Computed values

[DFT (r2SCAN)] CePt2Sn2 (No. 11): volume per atom = 22.5 Å³ per atom [lab value: CePt2Sn2 (P4/nmm): volume = 21.79 Å³/atom (diffraction)]
[DFT (r2SCAN)] PbSnTe2 (No. 160): volume per atom = 33.9 Å³ per atom
[DFT (PBE)] Ba2ScInS5 (Cmc21): volume per atom = 26.3 Å³ per atom
[DFT (PBE)] CoGa5Ho (No. 123): volume per atom = 17.3 Å³ per atom
[DFT (PBE)] Rh3Ga (Pmmn): volume per atom = 14.2 Å³ per atom
[r2SCAN+U] KMnO4V (No. 82): volume per atom = 17.3 Å³ per atom [lab value: KMnO4V (P21/c): volume = 14.10 Å³/atom (293 K, diffraction)]
[DFT (r2SCAN)] B2FeNbSc (No. 65): volume per atom = 11.7 Å³ per atom
[DFT (r2SCAN)] BaSrTi2O6 (BST50) (No. 8): volume per atom = 12.5 Å³ per atom
[r2SCAN+U] FeIK2O6 (No. 166): volume per atom = 12.9 Å³ per atom
[DFT (r2SCAN)] GdLaN2 (No. 166): volume per atom = 17.0 Å³ per atom
[DFT (r2SCAN)] Ag3Br4Rb (No. 31): volume per atom = 33.5 Å³ per atom
[DFT (r2SCAN)] AsMn3Sb2 (No. 194): volume per atom = 20.3 Å³ per atom
[DFT (PBEsol)] Fe4K3S6 (No. 12): volume per atom = 19.9 Å³ per atom
[DFT (r2SCAN)] Cs2AgCuF6 (Fm-3m): volume per atom = 16.3 Å³ per atom
[DFT (r2SCAN)] FeSb2Zr2 (No. 31): volume per atom = 21.5 Å³ per atom
[DFT (r2SCAN)] GdRhPtSi (Cmcm): volume per atom = 18.2 Å³ per atom